Calculated properties

DFT (LDA) predicts that Co1 Ir1 Ru4 Si2 [P-4m2] has a magnetization M of 0.0 Bohr magnetons per atom. PET-OMAD-S (machine-learned potential) gives BaMg6Li2Au2 [Amm2] a bulk modulus K of 34 GPa. PET-OMat-S (machine-learned potential) predicts that Cu1 In1 O6 Sn2 [R3] has an average volume per atom of 13 Å³/atom. DFT (LDA) gives Co1 Ga5 Sc1 [P4/mmm] an E_f of -0.5 eV/atom. DFT (LDA) gives SbAsTe3 [C2/m] an E_f of 0.0 eV/atom. DFT (r2SCAN) predicts that Ti3Ru2Ir [I4/mmm] (I4/mmm order with 56% unlike pairs) has a mean density of states in a window of roughly ±0.4 eV centred on E_F of 0.861 states/eV per atom and a configurational energy (P4/mmm ordering taken as zero) of -4.900 meV per atom. Measurements on unstrained PdTe2 (P-3m1) find a volume of 23.90 Å³/atom (113 K, diffraction). hybrid DFT (HSE06) gives 1T-palladium ditelluride (+3% biaxial strain in the (10-10) plane) an average volume per atom of 25 Å³/atom. DFT (r2SCAN) gives Al3 As4 In3 P2 [P3m1] (-0.75% biaxial strain in the (0001) plane) an average volume per atom of 24 Å³/atom.